compound & space group & case & method & remark & electron effective mass m* [m₀] & measured \\
\hline
ordered Ge$_{0.25}$Si$_{0.75}$O$_{2}$ & P-4, no. 81 & (001) plane strained biaxially by +2.4%, remaining dimensions unchanged & GGA-PBEsol & - & 0.61 & - \\
ZnHgCd$_{2}$S$_{4}$ & P3m1, no. 156 & ε$_{biax}$ = +0.8% in the (0001) plane & PBE+D3(BJ) & - & 0.09 & - \\
ordered Sn$_{0.75}$Ge$_{0.25}$O & C2/m, no. 12 & under uniaxial strain of +3% in the [001] direction, other dimensions fixed & rev-vdW-DF2 & - & 0.33 & - \\
ordered Ga$_{0.625}$Al$_{0.375}$N & P3m1, no. 156 & uniaxially strained by +1% along [1-100] & GGA-PBEsol & - & 0.22 & - \\
Sr2HfPbO6 & Fm-3m & on the lattice of Sr2TiPbO6 & LAK & doubtful & 0.41 & - \\
ordered AlAs$_{0.5}$Sb$_{0.5}$ & P-4m2, no. 115 & - & TPSS & - & 0.15 & - \\
ordered WS$_{1.25}$Se$_{0.75}$ & Cm, no. 8 & uniaxially strained by -0.5% along [001] & PBE+D3(BJ) & doubtful & 0.49 & - \\
defect chalcopyrite cadmium gallium selenide & - & ε$_{biax}$ = +0.75% in the (110) plane & GGA-PBE & - & 0.14 & unstrained CdGa2Se4 (I-4): electron mass 0.14 m_e (single crystal, 13 K, analysis of measured exciton spectra) \\
TiHfSr$_{2}$O$_{6}$ & P4/mmm, no. 123 & - & GGA-PBE & doubtful & 0.68 & - \\
ordered GaP$_{0.5}$As$_{0.5}$ & P3m1, no. 156 & - & r²SCAN & - & 0.19 & - \\
WSnLi$_{2}$O$_{6}$ & R3, no. 146 & - & optB88-vdW & - & 0.76 & - \\
ordered MoSe$_{0.5}$Te$_{1.5}$ & P-6m2, no. 187 & P3m1-type order, 15% pairs of dissimilar atoms & rev-vdW-DF2 & doubtful: the gap is so narrow that the bands may be inverted & 0.66 & - \\
cubic calcium titanium oxide & - & at 6 GPa & GGA-PBE & - & 0.53 & - \\
Al$_{2}$Ga$_{2}$InAs$_{5}$ & Cm, no. 8 & ε$_{biax}$ = -1% in the (001) plane & GGA-PBE & - & 0.05 & - \\
HfAl$_{2}$PbO$_{6}$ & P4/mmm, no. 123 & - & r²SCAN & - & 0.55 & - \\
orthorhombic tridymite (SiO2) & C2221 & - & GGA-PBEsol & - & 0.55 & SiO2 (amorphous): electron mass 0.5 m_e (film, tunnelling effective mass, thermally grown thin oxide, Fowler-Nordheim tunnelling) \\